Calculations on the (10-11) surface of Ta3In2Se6 (R32) (15.1 Å film) with HSE06 yield a theoretical band gap of 0.00 eV.

Measurements on bulk CsPb2Cl5 (I4/mcm) find an optical gap of 4.46 eV (powder, diffuse reflectance onset). Calculations on the (100) surface of CsPb2Cl5 (Immm) (6.5 Å film) with HSE06 yield a theoretical band gap of 4.04 eV.

With HSE06, we obtain for the (100) surface of InGaSSe (P2/m) (18.9 Å film) a theoretical band gap of 0.00 eV.

With HSE06, we obtain for the (311) surface of NbMo (Fd-3m) (7.7 Å film) a theoretical band gap of 0.00 eV.

With WC, we obtain for the (1 0 0) Sc4TiN4 surface (I4/m) (7.0-Å-thick slab) a theoretical band gap of 0.00 eV.

Experimentally, bulk HfS1.2Se0.8 (alloy, CdI2-type layered hexagonal, P-3m1) has a band gap of 1.66 eV (300 K, optical absorption). Calculations on a sheet of Hf5S6Se4 (C2/m) (1 layer) with HSE06+D3(BJ) yield a theoretical band gap of 1.68 eV.

With HSE06+D3, we obtain for an isolated sheet of Mg2Al2S3Te2 (P-3m1) (1 ML) a theoretical band gap of 3.24 eV.

With r2SCAN, we obtain for the (1 1 0) V3W surface (Fm-3m) (4.3-Å-thick slab) a theoretical band gap of 0.00 eV.

When bulk ZrS2 (phase not stated) is measured, the band gap is 1.7 eV (bulk). With HSE06+D3, we obtain for an isolated sheet of ZrS2 (R-3m) (N = 3 layers) a theoretical band gap of 1.88 eV.

Calculations on NaP (P212121) with HSE06 yield a theoretical band gap of 1.59 eV.

With r2SCAN, we obtain for Sn5Se4 (P2_1/c) a theoretical band gap of 0.00 eV.

With HSE06, we obtain for the (1 0 0) AgAl3 surface (P4/nmm) (8.6-Å-thick slab) a theoretical band gap of 0.00 eV.

Calculations on the (100) surface of BaZrIr (P4/nmm) (9.3 Å film) with HSE06 yield a theoretical band gap of 0.00 eV.

With HSE06, we obtain for the (0 0 1) In5Sn2 surface (C2/m) (22.1-Å-thick slab) a theoretical band gap of 0.00 eV.

With GW (G0W0 from r²SCAN), we obtain for MgHfO3 (R-3) a theoretical band gap of 7.40 eV.

With HSE06, we obtain for an isolated sheet of P2WO8 (P-3m1) (N = 2 layers) a theoretical band gap of 2.90 eV.

Calculations on the (1 0 0) Sc2NiCu6 surface (C2/m) (10.9-Å-thick slab) with r2SCAN yield a theoretical band gap of 0.00 eV.

Calculations on CaPdCuGa2 (I-4m2) with LDA yield a theoretical band gap of 0.00 eV.

With HSE06, we obtain for Fe7Ga3 (C2/m) a theoretical band gap of 0.00 eV.

Calculations on the (010) surface of Rh3Zn2Al (Cmmm) (18.9 Å film) with HSE06 yield a theoretical band gap of 0.00 eV.

Calculations on the (100) surface of TaIrO4 (C2/m) (5.9 Å film) with PBEsol yield a theoretical band gap of 1.03 eV.

With HSE06, we obtain for the (0 0 1) LaPdGe2 surface (Cmcm) (8.8-Å-thick slab) a theoretical band gap of 0.00 eV.

With HSE06, we obtain for the (1 0 0) SrCa2Ga2 surface (I4/mmm) (12.1-Å-thick slab) a theoretical band gap of 0.00 eV.

With r2SCAN, we obtain for the (100) surface of TiRu4Ge3 (I4/mmm) (4.2 Å film) a theoretical band gap of 0.00 eV.

With PBEsol+DMFT, we obtain for the (1 1 0) Fe8Ir surface (I4/mmm) (12.1-Å-thick slab) a theoretical band gap of 0.00 eV.

Calculations on Sn2SbSe4 (Fdd2) with HSE06 yield a theoretical band gap of 0.00 eV.

Calculations on a film with its surfaces parallel to the (100) planes of HfWTi2O8 (film thickness ca. 10 Å, Miller indices {100} in the underlying tetragonal lattice, Se substitution at the outermost O positions) with HSE06 yield a theoretical band gap of 0.00 eV.

With HSE06, we obtain for a (0001) film of ScZr3In3 (about 12 Å thick (on the ordered crystal's own axes), with Ga for the outermost In) a theoretical band gap of 0.00 eV.

With HSE06, we obtain for the (0 0 1) Sr3ZnIn surface (Cmcm) (11.3-Å-thick slab) a theoretical band gap of 0.00 eV.

Calculations on the (10-10) Mg6PtAg2 surface (P-3m1) (12.2-Å-thick slab) with r²SCAN+SOC yield a theoretical band gap of 0.00 eV.

With HSE06, we obtain for the (11-20) surface of Hf2TiSiC4 (P3m1) (8.5 Å film) a theoretical band gap of 1.46 eV.

Calculations on the (1 1 0) ScPt2Zn surface (P4/mmm) (9.3-Å-thick slab) with HSE06 yield a theoretical band gap of 0.00 eV.